First-principles data

Task: estimate the DFT-PBEsol result for SrCoRuGe2 (I-4m2) (remark: without LO-TO splitting).
Answer: highest zone-center phonon 305 cm-1

Task: estimate the SevenNet-0 (machine-learned potential) result for LaMnSi2 (Cmcm) (remark: without LO-TO splitting).
Answer: highest zone-center phonon 347 cm-1

Q: What does DFT-HSE06 give for NbPt₂ (Immm) (uniaxially strained by +3% along [010], zero transverse strain) (remark: without LO-TO splitting)?
A: The highest zone-center phonon is 180 cm-1.

Q: What does MACE-MPA-0 (machine-learned potential) give for W₄TaN₅ (P6̄m2) (remark: without LO-TO splitting)?
A: The highest zone-center phonon is 547 cm-1.

Task: estimate the DFT-PBEsol result for CsMgAuSe2 (Cmme) (remark: without LO-TO splitting).
Answer: highest zone-center phonon 327 cm-1

Task: estimate the DFT-r2SCAN result for Cs₂MoOF₅ (I4mm) (-3.6% (001) biaxial strain, out-of-plane dimension fixed) (remark: without LO-TO splitting).
Answer: highest zone-center phonon 956 cm-1

Q: What does PET-OMat-S (machine-learned potential) give for CrSi₂ (Fddd) (+1% isotropic strain within the (001) plane) (remark: without LO-TO splitting)?
A: The highest zone-center phonon is 491 cm-1.
Experimentally, CrSi2 (P6222) has a highest zone-centre phonon of 456 cm⁻¹ (the highest Raman-active mode, at 295 K, by Raman spectroscopy, on a single crystal).

Q: What does SevenNet-0 (machine-learned potential) give for HfV3Ga2N2 (P3m1) (remark: without LO-TO splitting)?
A: The highest zone-center phonon is 472 cm-1.